{"compound": "Rb₂HfF₆", "space_group": "No. 164", "system": "pH: 7", "method": "a Pourbaix diagram (r²SCAN, with tabulated energies of ions and oxides)", "ΔG_pbx (pH 7, 1.23 V) [eV atom⁻¹]": 0.26, "proportion of atoms other than O and H forming aqueous or gaseous species at 1.23 V and pH 7 [%]": 89, "volume of O-bearing solid corrosion products normalized to the volume of material consumed (pH 7, 1.23 V)": 0.2}
{"compound": "CsCl-type CaPd", "space_group": "Pm-3m", "system": "pH: 7", "method": "a Pourbaix diagram (r²SCAN, with tabulated energies of ions and oxides)", "ΔG_pbx (pH 7, 1.23 V) [eV atom⁻¹]": 3.66, "proportion of atoms other than O and H forming aqueous or gaseous species at 1.23 V and pH 7 [%]": 50, "volume of O-bearing solid corrosion products normalized to the volume of material consumed (pH 7, 1.23 V)": 0.6}
{"compound": "CaF2-type PtGa₂", "system": "pH: 7", "method": "a Pourbaix diagram (r²SCAN, with tabulated energies of ions and oxides)", "ΔG_pbx (pH 7, 1.23 V) [eV atom⁻¹]": 3.13, "proportion of atoms other than O and H forming aqueous or gaseous species at 1.23 V and pH 7 [%]": 0.0, "volume of O-bearing solid corrosion products normalized to the volume of material consumed (pH 7, 1.23 V)": 1.6}